Calculated properties

| compound | space group | system | experiment | functional | remark | result |
|---|---|---|---|---|---|---|
| Pt6TiZr | P63/mmc | - | - | r²SCAN, from the optical spectrum | - | ω_p,intra 1.78 eV |
| Pa2Pb2O7 | Cmmm | gap: HSE06, wavelength: 589, thickness: 500 | - | r²SCAN with independent particles and HSE06's gap, at long wavelengths | - | n(0) (IPA) 2.28; Δn(ω→0) in the IPA 0.133 |
| Hg4In5Te | C2/m | - | - | r²SCAN+rVV10, for the best-conducting or the mean polarisation | - | energy of the lowest-lying plasmon mode for the most conducting or the mean polarization 11.04 eV |
| Sr4CaO5 | I4/m | - | - | r²SCAN | - | net spin moment 0.00 Bohr magnetons per atom |
| AlZn2AgS4 | I-42m | - | - | r²SCAN+rVV10 | - | atomic volume 20.1 Å3/atom |
| BiIrSe | P213 | - | - | r²SCAN | - | calculated energy gap 0.80 eV |
| Ge4Sb2Te7 | R-3m | - | - | r²SCAN+D4 | - | bulk modulus B_0 37 GPa |
| layered perovskite Ti2Ca3O7 | - | (001)-oriented surface | - | r²SCAN | - | E_surf 1.14 J/m^2 |
| La2FeGaO6 | P21/c | gap: own, wavelength: 413, thickness: 200 | - | r²SCAN+U with independent particles and r²SCAN+U's gap | - | variation of the optical absorption onset with polarisation 0.04 eV; linear absorption coefficient at a wavelength of 413 nm 3.85 per μm; photovoltaic efficiency limit for an absorber thickness of 200 nm 4.1 %; ion-clamped dielectric constant within the independent-particle approximation (IPA) 5.04 |
| ScInN2 | P-4m2 | - | - | HSE06 | - | calculated minimum vertical gap between the valence and conduction bands 2.92 eV; calculated band gap including spin-orbit coupling 2.29 eV |
| Tm2SnTe | R-3m | temperature: 300, mass of: Tm, mass: 123.2 | - | Boltzmann equation in r²SCAN+rVV10, with Tm's mass set to 123.2 | - | average phonon linewidth-to-frequency ratio at 300 K from the r2SCAN Boltzmann transport equation with the mass of one element modified 0.63 %; relative coherence contribution to the lattice thermal conductivity at 300 K (BTE, r2SCAN, one element's mass changed) 0.80 %; r2SCAN BTE 4ph share of heat-carrying phonon scattering at T = 300 K with mass substitution on one element 12.7 %; Λ_50 at 300 K (phonon BTE, r2SCAN, mass of one element changed) 30.2 nm |
| Cu4MgNd | F-43m | - | - | r²SCAN | - | modulus of rigidity (G) 40 GPa; modulus of elasticity in tension 106 GPa |
| AlZnSbTe | Pmn21 | - | - | HSE06 | - | calculated minimum vertical gap between the valence and conduction bands 2.14 eV |
| RhAgS2 | R3m | - | - | TASK | - | calculated TASK lowest direct band gap minus fundamental band gap 0.15 eV |
| FeScC2 | P4/nmm | - | - | r²SCAN | - | bulk modulus B_0 178 GPa |
| Ag2SiSeS2 | Cmc21 | (100)-oriented surface | - | r²SCAN+rVV10 | - | ionization potential 5.90 eV |
| CuLiF2 | R-3m | - | - | Boltzmann equation in r²SCAN | - | mean phonon Γ/ω at 300 K (r2SCAN BTE) 9.73 % |
| Zn3CdS4 | P-43m | - | - | r²SCAN | - | Debye-averaged speed of sound 2.87 km/s; max. P-wave velocity V_P over all directions 5.42 km/s; slowest speed of sound in any crystal direction 2.01 km/s; polycrystalline acoustic impedance 22.0 MRayl; minimum lattice thermal conductivity at 300 K (Cahill model) 0.69 W/(m K) |
| Ge2Te3 | P-31m | - | - | Boltzmann equation in the hybrid HSE06+D3 | without scattering by electrons | lattice thermal conductivity anisotropy κ_max/κ_min at 300 K (HSE06) 1.38; smallest principal value of the lattice thermal conductivity tensor at 300 K (HSE06) 1.54 W/(m K); orientationally averaged κ_ph at T = 300 K from the BTE with HSE06 force constants 1.93 W/(m K) |
| bixbyite In2O3 | Ia-3 | - | optical gap = 3.75 eV (cubic bixbyite), density = 7.18 g/cm³ (cubic, 298 K) | r²SCANh | - | calculated minimum vertical gap between the valence and conduction bands 2.49 eV; density 7.11 g/cc; decomposition energy ΔE_d (compound minus competing phases) -537 meV atom⁻¹ |
| AgCs2SbCl6 double perovskite | Fm-3m | - | volume = 30.32 Å³/atom (213 K, diffraction) | r²SCAN+rVV10 | - | atomic volume 29.9 Å3/atom |
| Tl2O3 | Ia-3 | (111)-oriented surface | - | r²SCAN+rVV10 | - | ionization potential 6.52 eV |
| GaZnLuO4 | P2/m | temperature: 600, bands: hse06, carriers: holes, doping: 19 | - | strained cells' levels (r²SCAN, without spin-orbit coupling) | - | hole deformation potential Ξ_h 1.5 eV |
| Gd2RuPt | P4/mmm | - | - | r²SCAN+rVV10 | - | density 12.34 g/cc; decomposition energy ΔE_d (compound minus competing phases) -1 meV atom⁻¹; cohesive energy of the solid 6.09 eV per atom; Fermi-level density of states 0.24 per eV per atom |
| Zr5Al3 | I4/mcm | (001) surface | - | r²SCAN | - | E_surf 1.77 J/m^2 |
| Mg2Si2AsP3 | C2 | - | - | r²SCAN | - | density 2.64 g/cc; decomposition energy ΔE_d (compound minus competing phases) 3 meV atom⁻¹; cohesive energy of the solid 3.72 eV per atom |
| La3AsS6 | Cmc21 | temperature: 300, mass of: As, mass: 10.0 | - | Boltzmann equation in r²SCAN+rVV10, with As's mass set to 10 | - | directionally averaged κ_L at 300 K from the r2SCAN phonon BTE with one element's mass altered 1.42 W/(m K); lattice thermal conductivity along the most conductive direction at 300 K (BTE, r2SCAN, atomic mass of one element changed) 1.54 W/(m K); κ_lat along the lowest-conductivity axis (T = 300 K, BTE, r²SCAN, mass of one atomic species changed) 1.33 W/(m K); lattice thermal conductivity anisotropy κ_max/κ_min at 300 K with one element's mass changed (BTE, r2SCAN) 1.16; r2SCAN BTE isotope-pure κ_ph at T = 300 K, averaged over directions, with one element assigned a different mass 1.43 W/(m K); average phonon linewidth-to-frequency ratio at 300 K from the r2SCAN Boltzmann transport equation with the mass of one element modified 2.68 % |
| In2Cd3S6 | Cm | - | - | r²SCAN+rVV10 | - | modulus of rigidity (G) 14 GPa; modulus of elasticity in tension 38 GPa |
| NbPd2 | Immm | - | - | r²SCAN | - | modulus of rigidity (G) 80 GPa; modulus of elasticity in tension 214 GPa |
| V4C3H | R-3m | - | - | r²SCAN | - | net spin moment 0.00 Bohr magnetons per atom |
| Pd3Se2 | R32 | - | - | r²SCAN | - | imaginary part of the interband dielectric function averaged over 800–2500 nm 38.8; mean absorption cross section per unit volume of a small sphere in water at wavelengths from 700 to 1350 nm 5.1 μm² per μm³; mean absorption cross section per unit volume of a small sphere in water at wavelengths from 400 to 700 nm 26.3 μm² per μm³ |
| NiHfBr6 | P-31c | - | - | HSE06+D3 | without scattering by spins | lattice thermal conductivity along the a axis at 300 K from the Boltzmann transport equation with HSE06 1.90 W/(m K); lattice thermal conductivity along the b axis at 300 K from the Boltzmann transport equation with HSE06 1.90 W/(m K); c-axis lattice thermal conductivity at 300 K from the Boltzmann transport equation with HSE06 0.64 W/(m K); BTE-calculated κ_latt in the direction of easiest heat flow at 300 K (DFT-HSE06) 1.90 W/(m K); isotropic average of κ_l at 300 K in the absence of isotopic disorder (HSE06 Boltzmann transport calculation) 1.48 W/(m K) |